First-principles data

Formula  Symmetry  Case  Method  Remark  Result  experiment
niobium nitride  P63/mmc, #194  in the unit cell of HfN  PBEsol  doubtful  mean Fermi velocity ⟨vF⟩ 4.963 10⁵ m/s  -
Li2Ga2Se3S  Cm  +2% biaxial strain in the (001) plane  PET-MAD-S 1.6 (machine-learned potential)  -  V/N 22.9 A^3/atom  -
Hf2Zr2Se3S5  -  2D form, both in-plane lattice constants changed by +1.5%  PBE  -  ionization energy 6.12 eV  -
Ag2HgGeS4  I-4, #82  -  PBE0@PBE  -  theoretical lowest direct band-gap energy E_dir 2.096 eV  -
α-calcium fluoride  -  biaxial ε∥ = -1.2%, (001) plane  HSE06@PBE  -  theoretical band gap 9.57 eV  unstrained CaF2 (Fm-3m): band gap = 12.0 eV (approximate value)
Cu2O  Pn-3m  -  LDA  -  lattice parameter a 4.182 Å; mass density 6.498 g/cm³; average nearest-neighbor distance 1.811 Å  a = 4.269 Å (diffraction), density = 6 g/cm³ (cubic)
MnCoTe2  Pmma, #51  biaxial ε∥ = -1%, (001) plane  PBEsol  -  lattice parameter a 5.232 Å; unit-cell edge length b 3.846 Å; c-axis lattice parameter 6.961 Å; mass density 8.750 g/cm³; average nearest-neighbor distance 2.585 Å; shortest bond length from Te to its first coordination sphere 2.568 Å  -
PtNiSi2  Pmn21, #31  -  PBE  -  longest Ni–neighbour distance in the first coordination sphere 2.837 Å  -